When ordered W0.5Mo0.5SSe (P3m1) (biaxially strained by -1% in the (0001) plane) is calculated with r²SCAN+rVV10 (remark: without LO-TO splitting), the highest-frequency Γ mode without LO–TO splitting is 448 1/cm.
When rhombohedral elemental antimony (biaxially strained by -1% in the (0001) plane) is calculated with LDA (remark: without LO-TO splitting), the highest-frequency Γ mode without LO–TO splitting is 146 1/cm. In the lab, unstrained Sb (rhombohedral beta-antimony, R-3m) shows a highest zone-centre phonon of 150.1 cm⁻¹ (Raman microscopy).
When Mn1 Ni6 Pd5 (P4/mmm) is calculated with MACE-MPA-0 (machine-learned potential) (remark: without LO-TO splitting), the highest-frequency Γ mode without LO–TO splitting is 234 1/cm.
When ordered PbZr0.5Ti0.5O3 (Pmm2) is calculated with BLYP (remark: doubtful: it relaxed to a cell whose proportions differ from the given one's by over 8%; without LO-TO splitting), the highest-frequency Γ mode without LO–TO splitting is 750 1/cm.
We ran r²SCAN on KNbO3 (P4mm) (-2.4% biaxial strain in the (001) plane) (remark: doubtful: it relaxed to a cell whose proportions differ from the given one's by over 8%; without LO-TO splitting) and found that its highest-frequency Γ mode without LO–TO splitting is 709 1/cm. In the lab, unstrained KNbO3 (orthorhombic perovskite, Amm2) shows a highest zone-centre phonon of 600 cm⁻¹ (ceramic, 300 K, Raman).
When Ni1 Zn1 Zr6 (Pm-3) is calculated with PET-OMat-S (machine-learned potential) (remark: without LO-TO splitting), the highest-frequency Γ mode without LO–TO splitting is 224 1/cm.
When AlB3As4 (Imm2) is calculated with PET-MAD-S 1.6+D3(BJ) (machine-learned potential) (remark: doubtful: it relaxed to a cell whose proportions differ from the given one's by over 8%; without LO-TO splitting), the highest-frequency Γ mode without LO–TO splitting is 935 1/cm.
When Cu3In2AlO6 (P-3m1) is calculated with SevenNet-l3i5 (machine-learned potential) (remark: without LO-TO splitting), the highest-frequency Γ mode without LO–TO splitting is 719 1/cm.
When InGa2AlSb4 (Pmm2) is calculated with r²SCAN (remark: without LO-TO splitting), the highest-frequency Γ mode without LO–TO splitting is 325 1/cm.
When Co1 Cu4 Ru1 (R-3m) is calculated with MACE-MPA-0 (machine-learned potential) (remark: without LO-TO splitting), the highest-frequency Γ mode without LO–TO splitting is 232 1/cm.
We ran GGA-PBEsol on Co1 Nb1 Pb1 (F-43m) (biaxially strained by +3% in the (110) plane) (remark: without LO-TO splitting) and found that its highest-frequency Γ mode without LO–TO splitting is 236 1/cm.
When Fe1 Ni2 Te4 (Fd-3m) is calculated with MACE-MPA-0 (machine-learned potential) (remark: without LO-TO splitting), the highest-frequency Γ mode without LO–TO splitting is 246 1/cm.
When Al3GaO6 (Cm) (+1.5% biaxial strain in the (010) plane) is calculated with GGA-PBE (remark: without LO-TO splitting), the highest-frequency Γ mode without LO–TO splitting is 753 1/cm.
We ran GGA-PBE on Mo1 N2 Nb1 (R-3m) (remark: without LO-TO splitting) and found that its highest-frequency Γ mode without LO–TO splitting is 523 1/cm.
We ran GGA-PBE on β-cristobalite silicon(IV) oxide (I-42d) (remark: without LO-TO splitting) and found that its highest-frequency Γ mode without LO–TO splitting is 1102 1/cm. Experimentally, SiO2 (P42/mnm) has a highest zone-centre phonon of 966.2 cm⁻¹ (Raman).
When La4 O9 Y2 (R3) (biaxially strained by +0.5% in the (0001) plane) is calculated with MACE-MPA-0 (machine-learned potential) (remark: without LO-TO splitting), the highest-frequency Γ mode without LO–TO splitting is 500 1/cm.